First-principles data

C6H4ClNO2 (space group P1, triclinic), pressurized to 2 GPa by PET-OMat-S+D3(BJ) (machine-learned potential) → volume 9.8 Å³/atom; vs experiment: C6H4ClNO2 (P1) at ambient pressure: volume = 11.08 Å³/atom (90 K, diffraction)
Ga5InP4Sb2 (space group P3m1) by optB88-vdW → volume 25.1 Å³/atom
In2GaAlP4 (space group R3m), -1.6% biaxial strain in the (0001) plane by GFN1-xTB (tight binding) → energy relative to the unstrained cell 5.149 meV/atom, mean in-plane stress, positive in tension -2.181 GPa
NaBrF6 (space group R-3m, rhombohedral) by HSE06 → computed band gap 5.10 eV
Al6Sn5 (space group R-3c, rhombohedral) by HSE06 → computed band gap 0.46 eV
Ba6NiAu (space group P-31c, trigonal) by PBEsol → bulk modulus 14 GPa
D019 V3Sn (space group P6_3/mmc, hexagonal), biaxially strained by -1.5% in the (0001) plane by SG4 → density of states within about 0.2 eV of the Fermi level 1.389 states/eV per atom, energy relative to the unstrained cell 6.658 meV/atom, mean in-plane stress, positive in tension -4.614 GPa
Al4PAs3 (space group Amm2, orthorhombic), in the Ga4PAs3 lattice by rev-vdW-DF2 → computed smallest direct gap 1.395 eV